DFT results

ordered InP0.75Sb0.25 in R3m, rhombohedral, fixed In4As3Sb cell by r²SCAN (remark: without LO-TO splitting) -> top optical phonon 297 cm⁻¹
Pd2Cu2Sn in I4mm, tetragonal by r²SCAN (remark: without LO-TO splitting) -> top optical phonon 183 cm⁻¹
beta-HfMo2O8 by HSE06 (remark: doubtful: the cell may not be fully relaxed; without LO-TO splitting) -> top optical phonon 1073 cm⁻¹
W2NbB2 in P4/mbm by SevenNet-0 (machine-learned potential) (remark: without LO-TO splitting) -> top optical phonon 578 cm⁻¹
MgCrTeO6 in P312 by r²SCAN (remark: without LO-TO splitting) -> top optical phonon 692 cm⁻¹
BiNbO4 in I4_1/a, tetragonal by SevenNet-0 (machine-learned potential) (remark: without LO-TO splitting) -> top optical phonon 736 cm⁻¹ [experiment: BiNbO4 (Pnna): highest zone-centre phonon = 894 cm⁻¹ (powder, Raman scattering at room temperature)]
Au3InSb2 in I4/mmm, +3.6% shear strain between [100] and [001] by GGA-PBEsol (remark: without LO-TO splitting) -> top optical phonon 145 cm⁻¹
In3AlAs2Sb2 in P3m1, trigonal, pressurized to 2 GPa by MACE-MPA-0+D3(BJ) (machine-learned potential) (remark: without LO-TO splitting) -> top optical phonon 334 cm⁻¹
YAu2Si2 in I4/mmm, tetragonal by GGA-PBEsol (remark: without LO-TO splitting) -> top optical phonon 493 cm⁻¹
Ni3In in Pm-3m, +2% uniaxial strain along [110], other dimensions held by r²SCAN (remark: without LO-TO splitting) -> top optical phonon 250 cm⁻¹
CaTiB4 in P6/mmm by GGA-PBEsol (remark: without LO-TO splitting) -> top optical phonon 817 cm⁻¹
wurtzite ZnS in P63mc, +2.25% shear strain between [0001] and [1-100] by PBEsol+U (remark: without LO-TO splitting) -> top optical phonon 336 cm⁻¹ [experiment: unstrained ZnS (F-43m): highest zone-centre phonon = 278 cm⁻¹ (at 16 K, by Raman scattering)]
In6P5As in P-4m2, tetragonal by PET-OMAD-S (machine-learned potential) (remark: without LO-TO splitting) -> top optical phonon 325 cm⁻¹
B3As2Sb in Imm2, orthorhombic by r²SCAN (remark: without LO-TO splitting) -> top optical phonon 687 cm⁻¹
Cd2Zn2SeTe3 in R3m by PET-OMAD-S (machine-learned potential) (remark: without LO-TO splitting) -> top optical phonon 195 cm⁻¹
AcHgO6I in P312, trigonal, (0001) in-plane biaxial strain of -3% by r²SCAN+D3(BJ) (remark: without LO-TO splitting) -> top optical phonon 731 cm⁻¹